Within r2SCAN, W substituting for In (WIn) in rock-salt indium(II) selenide (1 in 16) is found to have a lattice constant a of 5.864 Å, a mean distance from the doped site to its 6 nearest neighbours of 2.558 Å and a change in volume per atom of -0.016 %.
trizirconium tetranitride in No. 166 was studied in HSE06, where its lattice constant a equals 3.419 Å, its lattice constant c equals 25.24 Å, its density equals 6.428 g/cm³, its mean distance to the nearest neighbour equals 2.141 Å and its shortest distance between two atoms equals 2.041 Å. In experiments on Zr3N4 (cubic (c-Zr3N4), I-43d), the density is 7.15 g/cm³.
A thin film exposing the (110) face of WIr3Co2 (about 8 Å thick (on the ordered crystal's own axes)) was studied in PBEsol, where its lattice constant a equals 4.556 Å, its lattice constant b equals 7.029 Å, its mean distance to the nearest neighbour equals 2.494 Å and its height between the outermost atoms equals 6.550 Å.
As substituting for Se (AsSe) in Pb3SSeTe in No. 11 (1 in 4) was studied in r2SCAN, where its lattice constant a equals 8.669 Å, its lattice constant b equals 4.374 Å, its lattice constant c equals 10.93 Å, its mean distance from the doped site to its 4 nearest neighbours equals 2.876 Å and its change in volume per atom equals -1.333 %.
YSc7 in No. 225 was studied in r2SCAN, where its lattice constant a equals 9.404 Å.
Within r2SCAN, Sn substituting for Ga (site 1 of 2) in Mg3Ga2Si3N8 in P-4 (1 in 4) is found to have a lattice constant a of 4.544 Å, a lattice constant c of 8.585 Å, a mean distance from the doped site to its 4 nearest neighbours of 2.068 Å and a change in volume per atom of 2.704 %.
Within r2SCAN, Au substituting for Pd (AuPd) (site 1 of 2) in Pd2In in No. 62 (1 in 16) is found to have a lattice constant a of 5.657 Å, a lattice constant b of 4.249 Å, a lattice constant c of 8.310 Å, a mean distance from the doped site to its 12 nearest neighbours of 2.895 Å and a change in volume per atom of 0.741 %.
Within r2SCAN+D3(BJ), hafnium trisulphide in No. 11 is found to have a lattice constant a of 5.098 Å, a lattice constant b of 3.594 Å and a lattice constant c of 8.970 Å. When it is measured, a = 5.092, b = 3.595, c = 8.967 Å (diffraction, on the paper's own axes).
Co3Ni in No. 194 was studied in PBEsol, where its lattice constant a equals 4.910 Å, its lattice constant c equals 3.974 Å, its density equals 9.428 g/cm³, its mean distance to the nearest neighbour equals 2.438 Å and its shortest distance between two atoms equals 2.435 Å.
Within PBEsol, Ba2SrRuO6 in No. 148 (remark: not the ground state) is found to have a lattice constant a of 6.060 Å and a lattice constant c of 14.33 Å.
Ge substituting for Al in Cu2InAlO4 in Imm2 (1 in 4) was studied in r2SCAN, where its lattice constant a equals 3.070 Å, its lattice constant b equals 22.91 Å, its lattice constant c equals 5.460 Å, its mean distance from the doped site to its 6 nearest neighbours equals 1.970 Å and its change in volume per atom equals 2.040 %.
Within PBEsol, NiGaO3 in No. 148 is found to have a lattice constant a of 4.945 Å, a lattice constant c of 13.21 Å, a density of 6.283 g/cm³, a mean distance to the nearest neighbour of 1.925 Å and a shortest distance between two atoms of 1.922 Å.
MgBeSi2As4 in No. 82 was studied in r2SCAN, where its lattice constant a equals 5.578 Å, its lattice constant c equals 10.88 Å, its density equals 3.817 g/cm³, its mean distance to the nearest neighbour equals 2.356 Å and its mean distance from As to its 4 nearest neighbours equals 2.399 Å.
Within r2SCAN+D3(BJ), Cl substituting for Te (ClTe) in 1T-titanium(IV) telluride in No. 164 (1 in 18) is found to have a lattice constant a of 3.756 Å, a lattice constant c of 6.611 Å, a mean distance from the doped site to its 3 nearest neighbours of 2.568 Å and a change in volume per atom of -0.260 %.
Ru4IrNi2 in No. 156 was studied in r2SCAN, where its lattice constant a equals 2.680 Å and its lattice constant c equals 29.00 Å.
Ti4CrAlC2 in No. 187 was studied in PBEsol, where its lattice constant a equals 2.991 Å, its lattice constant c equals 13.52 Å, its density equals 4.668 g/cm³, its mean distance to the nearest neighbour equals 2.262 Å and its shortest distance between two atoms equals 2.067 Å.
Pt substituting for Cu (PtCu) in dicalcium cuprate in No. 71 (20% Pt) was studied in r2SCAN, where its lattice constant a equals 3.257 Å, its lattice constant b equals 3.816 Å, its lattice constant c equals 12.13 Å, its mean distance from the doped site to its 4 nearest neighbours equals 2.009 Å and its change in volume per atom equals 1.398 %.
Zn substituting for Si (ZnSi) (site 1 of 2) in Nb2IrPdSi2 in No. 26 (1 in 8) was studied in r2SCAN, where its lattice constant a equals 3.780 Å, its lattice constant b equals 7.387 Å, its lattice constant c equals 6.429 Å, its mean distance from the doped site to its 9 nearest neighbours equals 2.618 Å and its change in volume per atom equals 0.371 %.
Ga substituting for Co (GaCo) in RhCoAl2 in No. 225 (1 in 8) was studied in r2SCAN, where its lattice constant a equals 5.856 Å, its mean distance from the doped site to its 8 nearest neighbours equals 2.613 Å and its change in volume per atom equals 1.952 %.
rutile-type palladium difluoride was studied in r2SCAN, where its lattice constant a equals 4.759 Å, its lattice constant c equals 3.570 Å, its density equals 5.932 g/cm³, its mean distance to the nearest neighbour equals 2.035 Å and its shortest distance between two atoms equals 2.035 Å. As measured, it has a = 4.931, c = 3.367 Å (rutile) and a density of 5.76 g/cm³ (tetragonal, 298 K).
AuInBi in No. 12 was studied in r2SCAN, where its lattice constant a equals 7.939 Å, its lattice constant b equals 4.584 Å and its lattice constant c equals 9.123 Å.
ordered Sr1.25Ca0.75Si in No. 6 was studied in HSE06, where its lattice constant a equals 8.118 Å, its lattice constant b equals 4.981 Å and its lattice constant c equals 9.241 Å.
Within r2SCAN, ordered Cd0.5Hg0.5S in No. 122 is found to have a lattice constant a of 5.897 Å and a lattice constant c of 11.82 Å.
Within r2SCAN, YZrMo4 in F-43m is found to have a lattice constant a of 7.690 Å.
Within r2SCAN, W substituting for Ta (WTa) in TiTa2Ru6Al3 in No. 164 (12.5% W) is found to have a lattice constant a of 4.324 Å, a lattice constant c of 10.58 Å, a mean distance from the doped site to its 8 nearest neighbours of 2.620 Å and a change in volume per atom of -0.231 %.
Within r2SCAN, La substituting for Ba (LaBa) in BaYIn2 in No. 123 (1 in 8) is found to have a lattice constant a of 3.966 Å, a lattice constant c of 8.018 Å, a mean distance from the doped site to its 14 nearest neighbours of 3.767 Å and a change in volume per atom of -1.523 %.
Within PBEsol, zircon-type praseodymium chromate(V) is found to have a lattice constant a of 7.219 Å, a lattice constant c of 6.309 Å, a density of 5.190 g/cm³, a mean distance to the nearest neighbour of 1.812 Å and a shortest distance between two atoms of 1.703 Å. As measured, it has a = 7.344, c = 6.428 Å (diffraction).
Si substituting for Zn (SiZn) in wurtzite zinc monoselenide in No. 186 (1 in 18) was studied in HSE06, where its lattice constant a equals 4.031 Å, its lattice constant c equals 6.687 Å, its mean distance from the doped site to its 4 nearest neighbours equals 2.637 Å and its change in volume per atom equals 1.469 %.
Sb substituting for Mo (SbMo) in TiMo2TaS8 in No. 187 (1 in 6) was studied in rVV10, where its lattice constant a equals 3.346 Å, its lattice constant c equals 24.48 Å, its mean distance from the doped site to its 6 nearest neighbours equals 2.672 Å and its change in volume per atom equals 3.094 %.
Within r2SCAN, Zn substituting for In (ZnIn) in Au4InSn2 in No. 55 (1 in 4) is found to have a lattice constant a of 7.612 Å, a lattice constant b of 10.17 Å, a lattice constant c of 4.049 Å, a mean distance from the doped site to its 6 nearest neighbours of 2.653 Å and a change in volume per atom of -1.785 %.
Within r2SCAN, Ag substituting for Ir in Ti6IrPd in Pm-3 (1 in 4) is found to have a lattice constant a of 5.035 Å, a mean distance from the doped site to its 12 nearest neighbours of 2.874 Å and a change in volume per atom of 1.041 %.
Within r2SCAN, Ga substituting for Ti (GaTi) in A15 Ti3Ir (1 in 24) is found to have a lattice constant a of 4.989 Å, a mean distance from the doped site to its 14 nearest neighbours of 2.891 Å and a change in volume per atom of -0.433 %.